DFT results

- TiVSn₂S₈ [No. 164], (0001) in-plane biaxial strain of -3.6%: LDA (VWN) magnetic moment 0.1 μB/atom
- DyRu₂Si₂ [No. 139]: DFT (PBEsol) magnetic moment 1.0 μB/atom
- MnPtTe [No. 160], uniaxial [11̄00] strain of -1.5%, laterally clamped: r2SCAN meta-GGA magnetic moment 0.0 μB/atom
- BaIrSiO₆ [No. 149]: DFT (PBEsol) magnetic moment 0.1 μB/atom
- CrFePt6 [P4/mmm], -0.8% biaxial strain in the (110) plane: r2SCAN meta-GGA magnetic moment 1.0 μB/atom
- Fe6TlSn [P4/mmm], spins alternating (100) planes: DFT (PBEsol) magnetic moment 0.1 μB/atom
- NpBr3 [P63/m], +2.4% biaxial strain in the (0001) plane, other dimensions held: r2SCAN meta-GGA magnetic moment 1.0 μB/atom
- Co6PtGe4 [P3m1], -1.5% biaxial strain in the (0001) plane: r2SCAN meta-GGA magnetic moment 0.6 μB/atom
- B20-type MnGe, +1.5% axial strain in the [001] direction: HSE06 hybrid DFT magnetic moment 1.4 μB/atom [lab value: unstrained MnGe (cubic B20 (FeSi type), P213): saturation moment per atom = 1 μB (ceramic, high-field magnetisation)]
- CsCrSO₆ [No. 149]: DFT-LDA magnetic moment 0.1 μB/atom
- Rb3MnCl5 [I4/mcm]: r²SCAN+rVV10 magnetic moment 0.6 μB/atom
- Bi2RuFeO6 [P4/mmm], at 10 GPa: OFR2 magnetic moment 0.6 μB/atom
- CoNiAgAl3 [P4mm]: HSE06 hybrid DFT magnetic moment 0.1 μB/atom
- Hf₂VSe₄Te₂ [No. 8]: HSE06+D3(BJ) magnetic moment 0.2 μB/atom
- Mn₂Co₃Sn [No. 65]: optPBE-vdW magnetic moment 1.5 μB/atom
- TiVO₄ [No. 26], lattice fixed to that of NbVO₄: DFT (PBEsol) magnetic moment 0.2 μB/atom
- Ce₂Ir₃PdSi₄ [No. 115], pressurized to 10 GPa: HSE12 magnetic moment 0.2 μB/atom
- ScNi₂TaO₆ [No. 146]: r2SCAN meta-GGA magnetic moment 0.0 μB/atom
- Mn5CoSi6 [Immm]: HSE12s (remark: not the ground state) magnetic moment 1.7 μB/atom
- LiCrSe₂ [No. 164]: r²SCAN0 magnetic moment 0.8 μB/atom
- Ti2ZrMoS8 [P2/m], -0.75% uniaxial strain along [100]: r²SCAN+rVV10 magnetic moment 0.1 μB/atom
- EuHCl [P4/nmm], +1% uniaxial strain along [110]: PBE0 magnetic moment 2.3 μB/atom
- LiZrCoPb [P42/mmc]: HSE06 hybrid DFT magnetic moment 0.2 μB/atom
- Ta2Mn3Al [P4/mmm], -2.4% biaxial strain in the (110) plane: DFT-LDA magnetic moment 0.3 μB/atom